BEEF-vdW predicts that VTaCN (P-6m2, #187) has a product of resistivity and electron mean free path in the ab plane of 12.17 10⁻¹⁶ Ω m² and a ρλ product along [001] of 5.364 10⁻¹⁶ Ω m².

HSE06 predicts that LiAgBiAsO6 (R3, #146) has a calculated energy band gap of 1.67 eV.

PET-OMat-S (machine-learned potential) gives intermetallic TiNbCuAl5 (P4/mmm, #123) a mean atomic volume of 15.7 Å3/atom.

vdW-DF2 predicts that Y2AsN (P4/mmm, #123) has a mean atomic volume of 21.3 Å3/atom.

PBEsol predicts that Cu2AgNi3O6 (copper silver nickel oxide) (C2/m, #12) has a density of states within about 0.4 eV of the Fermi energy of 0.455 states/eV per atom, a DOS spin polarization near EF of 42.74 %, a highest Γ-point phonon frequency of the simulation cell of 486.2 cm⁻¹ and a max. atomic spin moment ms of 1.241 μB.

PBEsol gives ordered AgZnAl0.5In0.5Se3 (P1, #1) an incompressibility of 59 GPa.

LAK predicts that intermetallic CaAlNi4 (F-43m, #216) has a formation energy of -0.10 eV/atom.

r2SCAN predicts that LuAs2P (Pm) has a mean Lu-site bond distance (CN = 9) of 2.964 angstrom.

DD-r2SCANH gives Ga4AlBN6 (R3, #146) (uniaxial [0001] strain of -2%) a calculated energy band gap of 4.81 eV.

PBEsol gives intermetallic Co2In3 (P-3m1, #164) a net spin moment of 0.13 μB per atom.

LMBJ predicts that Ba2In2O5 (P21/c) has an electron effective mass m* of 0.58 mₑ.

MACE-MPA-0 (machine-learned potential) gives SnGe4O9 (C2, #5) a mean atomic volume of 13.3 Å3/atom.

MS-B86bl gives Cu2ZnCl4 (copper zinc chloride) (P-42m, #111) a mean atomic volume of 22.7 Å3/atom.

HSE06 gives intermetallic Ag3Ga2 (P-3m1, #164) a mean atomic volume of 18.6 Å3/atom.

r2SCAN gives CaMg5As4 (P-3m1) (-4.5% biaxial strain in the (10-10) plane, other dimensions held) a strain energy per atom of 40.97 meV/atom and an average in-plane stress (tensile positive) of -7.256 GPa.

LDA gives HfPdCu (I4mm) a density of states within about 0.2 eV of the Fermi energy of 0.405 states/eV per atom and a mean magnitude of the group velocity on the Fermi surface of 4.922 10⁵ m/s.

PBEsol+DMFT gives intermetallic WRuAl (P3112, #151) a largest long-lived d-shell local moment in the paramagnetic state of 0.083 μB, a largest equal-time local magnetic moment of any d shell of 1.511 μB and a quasiparticle mass renormalisation of 1.088.

rVV10 predicts that Sn3NbS2Se3 (P3m1, #156) has a formation energy of -0.33 eV/atom.

r2SCAN gives ordered GeS0.2Se0.6Te0.2 (R3m, #160) (ε_biax = +1% in the (0001) plane, all other strains zero) a lowest optical phonon frequency at Γ (imaginary shown as negative) of 33.13 cm⁻¹.

r2SCAN+rVV10 predicts that BiSbSeTe2 (R-3m) has a formation energy of -0.27 eV/atom.

PBEsol gives CaPdAgSi2 (calcium palladium silver silicide) (I-4m2, #119) a density of states within about 0.2 eV of the Fermi energy of 0.432 states/eV per atom, a G_Hill of 45.09 GPa, a modulus of elasticity (Hill average) of 118.4 GPa, a c11 of 162.9 GPa, a c12 of 53.63 GPa and a c13 of 87.68 GPa.

LDA predicts that BaPtWO6 (barium platinum tungsten oxide) (P312, #149) has a formation energy of -2.15 eV/atom.

r2SCAN predicts that ordered Al1.5Ga0.5O3 (Cm, #8) has a G_Hill of 104.4 GPa, a modulus of elasticity (Hill average) of 266.8 GPa, a highest Γ-point phonon frequency of the simulation cell of 827.4 cm⁻¹, an E_mix (ref. Ga2O3 and Al2O3, both C2/m) of 11.55 meV/atom, a Poisson's ratio (Hill) of 0.278 and an aggregate compressional wave velocity VP of 8.970 km/s.

As measured, unstrained Pt3Ag (Pm-3m) has a volume of 14.83 Å³/atom (diffraction). HSE06 gives L1₂-ordered Pt3Ag (uniaxial [001] strain of +0.8%) a mean atomic volume of 15.6 Å3/atom.

PBEsol gives Sc4PS4 (I4/m, #87) a lowest optical phonon frequency at Γ (imaginary shown as negative) of 136.6 cm⁻¹, a basal-plane resistivity due to electron-phonon scattering at 300 K of 28.52 μΩ cm, a phonon-limited electrical resistivity ρc at 300 K of 28.38 μΩ cm, an electron-phonon coupling parameter of 0.236 and a 300 K electron mean free path of 9.964 nm.

PET-OMAD-S (machine-learned potential) predicts that Mg6SSe2Te3 (Pm, #6) (+1.2% isotropic strain within the (100) plane) has a strain energy per atom of 1.507 meV/atom and an average in-plane stress (tensile positive) of 0.695 GPa.

PET-OMat-S (machine-learned potential) predicts that Ba3STe2 (I4/mmm, #139) (remark: without LO-TO splitting) has a maximum zone-center phonon frequency (no LO-TO splitting) of 176 cm⁻¹.

HSE06 predicts that Si4Ge3C (P-43m, #215) (remark: doubtful: it includes the strain energy of another functional's geometry) has an E_mix (ref. SiC and SiGe, both F-43m) of 292.0 meV/atom.

GFN1-xTB (tight binding) gives ordered Sn0.5Ge0.5 (P63mc, #186) (uniaxial [0001] strain of -0.5%) a mean atomic volume of 28.2 Å3/atom.

r2SCAN predicts that Pb3CdSnTe5 (lead cadmium tin telluride) (R3m, #160) has a θD from the mean sound velocity of 159.4 K.

PBEsol+D3(BJ) gives vacancy-ordered double perovskite Rb2TeBr6 an electron effective mass m* of 0.28 mₑ.

HSE06 predicts that ordered RbAgSe0.5Te0.5 (P-6m2, #187) (ε_biax = -3% in the (10-10) plane, all other strains zero) has a calculated energy band gap of 0.68 eV.